First-principles data

Ba3CaHf2O8 (space group P-3m1) by DFT-HSE06 (remark: doubtful: two programs disagree under PBEsol) => calculated band gap 5.23 eV
InPd6Te (space group P4/mmm), -1% uniaxial strain along [110] by DFT-PBEsol => calculated band gap 0.00 eV
C2GaNb4 (space group R-3m), -1% uniaxial strain along [11-20] by DFT-HSE06 => calculated band gap 0.00 eV
CoFe3Si4 (space group R3), +3.6% biaxial strain in the (0001) plane, other dimensions held by DFT-PBEsol => calculated band gap 0.00 eV
La2O6W (space group Pmn2_1), -2.25% biaxial strain in the (001) plane by rev-vdW-DF2 => calculated band gap 2.84 eV
BaCu2O3 (space group Cmmm), +1% biaxial strain in the (001) plane by PBEsol+DMFT => calculated band gap 1.31 eV
C10H12N2O8Te2 (space group P-1) by HSE06+D3 => calculated band gap 4.26 eV
potassium lutetium sulfide (KLuS2) (space group P6_3/mmc) by PBEsol+SOC => calculated band gap 2.08 eV [experimental value: KLuS2 (R-3m): optical gap 4.03 eV (at room temperature, by photoluminescence excitation, on Eu-doped single-crystalline platelets)]
zinc-blende InP (space group F-43m) by r2SCANh => calculated band gap 1.59 eV [experimental value: band gap 1.35 eV (cubic (-43m))]
CuPdV3 (space group I4mm), +3% biaxial strain in the (001) plane by vdW-DF2 => calculated band gap 0.00 eV
BiFTe (space group P3m1) by PBEsol+D3(BJ) (remark: doubtful: it relaxed to a cell whose proportions differ from the given one's by over 8%) => calculated band gap 0.98 eV
copper gallium oxide (CuGaO2) (space group Pm) by r2SCAN-L => calculated band gap 0.00 eV [experimental value: CuGaO2 (delafossite): optical gap 3.6 eV (direct absorption edge)]
Ti2NbSn (space group P42/mmc) by TM => calculated band gap 0.00 eV
Cd4S6SeZn3 (space group R3m) by DFT-HSE06 => calculated band gap 1.75 eV
indium(III) sulfide (In2S3) (space group Cc), -4.5% uniaxial strain along [010], other dimensions held by DFT-HSE06 => calculated band gap 2.75 eV [experimental value: unstrained In2S3 (I41/amd): band gap 2.1 eV]
GaPt6Sn (space group Fm-3m), at 12 GPa by DFT-PBEsol => calculated band gap 0.00 eV
TiNb3CN3 (space group P3m1), +1.6% biaxial strain in the (0001) plane, other dimensions held by DFT-PBEsol => calculated band gap 0.00 eV
CuLa2Pd3Si4 (space group P-4m2) by DFT-PBEsol => calculated band gap 0.00 eV
hafnia (HfO2) (space group Pa-3), on the lattice of PtO2 by MS2 => calculated band gap 4.30 eV [experimental value: HfO2 (phase not stated): band gap 5.6 eV (approximate, gate dielectric)]
NbTiMoS6 (space group P3m1) by DFT (LDA) => calculated band gap 0.00 eV
GaAl3BP5 (space group R3m), -0.5% biaxial strain in the (10-10) plane by evGW0@r2SCAN => calculated band gap 2.06 eV
Cs3H3MoO3 (space group R3), on the lattice of Cs3MoO3F3 by AM05 => calculated band gap 2.73 eV
indium(I) sulfide (In2S) (space group P6_3/mmc) by DFT-HSE06 => calculated band gap 0.00 eV
CuInS8W2 (space group C2/c) by vdW-DF2 => calculated band gap 0.41 eV